Calculated properties

[HSE06@PBE] ordered In0.75Ga0.25Te0.5Se0.5 (space group P3m1), (0001) plane strained biaxially by +0.8% (remark: doubtful: the step to a band edge, which was taken from another method's bands, may not hold here): calculated band gap = 0.00 eV
[PET-OMAD-S (machine-learned potential)] PtGe2 (platinum digermanide) (space group P6/mmm): cell volume per atom = 16.7 Å³/atom [experimental value: PtGe2 (Pnnm): volume = 17.39 Å³/atom (diffraction)]
[RPBE] PbSnO3 (space group Amm2) (remark: doubtful: it includes the strain energy of another functional's geometry): ΔHf = -1.16 eV/atom
[PBE] In5GaAlN7 (space group R3m): cell length a = 3.452 Å, length of lattice vector c = 59.63 Å, calculated density = 6.224 g/cc, mean nearest-neighbour distance = 2.070 Å, distance from aluminum to the closest atom in its first coordination shell = 1.876 Å, longest center-to-vertex distance in the Al coordination polyhedron = 2.062 Å
[PET-MAD-S 1.6 (machine-learned potential)] ordered Ba0.5Ca0.5CuSi (space group Pmm2): Voigt–Reuss–Hill shear modulus = 25.59 GPa, Young's modulus (Voigt–Reuss–Hill average) = 66.87 GPa
[PBE] TiSi (titanium monosilicide) (space group Fm-3m): cell volume per atom = 16.5 Å³/atom
[PBEsol] SiGe (space group Ama2), -1% uniaxial strain along [010]: longest center-to-vertex distance in the Si coordination polyhedron = 2.422 Å, mean transverse normal strain = 0.287 %
[r2SCAN] stannite Cu2HgGeS4, (001) plane strained biaxially by -2%: cell volume per atom = 19.6 Å³/atom [experimental value: unstrained Cu2HgGeS4 (I-42m): volume = 19.84 Å³/atom (diffraction)]
[MACE-MPA-0 (machine-learned potential)] Cs2SnI6 (cesium tin(IV) iodide) (space group Fm-3m): ΔHf = -1.09 eV/atom
[PET-MAD-S 1.6 (machine-learned potential)] GeBiSbSe4 (space group I-4m2), pressurized to 4 GPa: cell volume per atom = 25.4 Å³/atom
[PBE+D3(BJ)] SnPtS4 (space group P2/m) (remark: without LO-TO splitting): highest optical phonon frequency at Γ = 333 1/cm
[PBE] YLiOTe (space group P3m1): calculated band gap = 0.32 eV
[LDA] K5AuPBi (space group P63mc): calculated density = 3.881 g/cc, mean nearest-neighbour distance = 2.988 Å, cell length a = 5.678 Å, length of lattice vector c = 19.38 Å, mean distance between the Bi site and its first-shell neighbors = 2.755 Å
[LDA] AgAl4 (space group P-6m2): density of states N(E) averaged over approximately EF ± 0.2 eV = 0.356 states/eV per atom
[LDA] Zn3SSeTe (space group Imm2): conduction-band effective mass = 0.11 m₀
[PBEsol] Ga2AlAs3 (space group Imm2), +1% uniaxial strain along [010]: lowest zone-centre optic mode frequency (negative when imaginary) = 74.51 1/cm
[SevenNet-l3i5 (machine-learned potential)] Sr2ZrSnO6 (space group Pmm2) (remark: without LO-TO splitting): highest optical phonon frequency at Γ = 742 1/cm
[HSE06@PBE] HfMoO5 (space group I4mm), pressurized to 7.5 GPa: calculated band gap = 2.86 eV
[PBEsol] WSiO4 (space group I-4m2): cell volume per atom = 10.7 Å³/atom
[LDA] ZrTaSi2 (space group P21/m): calculated band gap = 0.00 eV
[PBEsol] LiAlS2 (space group P3m1): cell volume per atom = 19.5 Å³/atom
[LDA] AgInSn2 (space group P-6m2), uniaxial strain ∥ [11-20]: -3%: stress along the uniaxial loading direction (positive for tension) = -0.649 GPa
[LDA] W2Se3Te, sheet, +0.8% biaxial strain in its plane (remark: doubtful): ionization energy = 4.88 eV
[LDA] luzonite-type In0.75Ga0.25As (space group P-43m): cell volume per atom = 26.1 Å³/atom
[rSCAN] CoFe (space group Cmmm): density of states N(E) averaged over approximately EF ± 0.2 eV = 0.520 states/eV per atom, ⟨vF⟩ = 5.530 10⁵ m/s, spin polarization ratio near the Fermi energy = -48.93 %, maximum site-projected spin moment = 2.774 Bohr magnetons [experimental value: CoFe (ordered CsCl type, Pm-3m): ordered moment = 3.05 μB (for Fe, approximate)]
[PBE] WMn2Sn (space group Fm-3m), (001) plane strained biaxially by +1.2%: calculated density = 11.94 g/cc, mean nearest-neighbour distance = 2.651 Å, distance from manganese to the closest atom in its first coordination shell = 2.651 Å, longest center-to-vertex distance in the Mn coordination polyhedron = 2.651 Å, lattice strain perpendicular to the (001) planes = -0.966 %
[PBE] CsPbI2Br perovskite (space group P4/mmm) (remark: doubtful: it includes the strain energy of another functional's geometry): ΔHf = -1.21 eV/atom
[PBEsol] ZrAsBr, nanosheet, biaxial in-plane strain ε = +2%: calculated band gap = 1.79 eV
[PBEsol] MgV2O6 (magnesium metavanadate) (space group C2/m), pressurized to 8 GPa: lowest zone-centre optic mode frequency (negative when imaginary) = 179.8 1/cm, average high-frequency dielectric constant = 5.801, orientationally averaged refractive index in the long-wavelength limit = 2.409
[PBE+D3(BJ)] LiScBr4 (space group Cmmm): hole effective mass mh* harmonically averaged over directions = 1.301 m₀
[optB88-vdW] ordered W0.5Mo0.5Se2 (space group P-6m2): Voigt–Reuss–Hill shear modulus = 31.04 GPa, Young's modulus (Voigt–Reuss–Hill average) = 76.61 GPa, C11 = 173.3 GPa, C12 = 41.52 GPa, C13 = 11.80 GPa
[PBEsol] Li2GeWSe6 (space group R3): cell volume per atom = 21.9 Å³/atom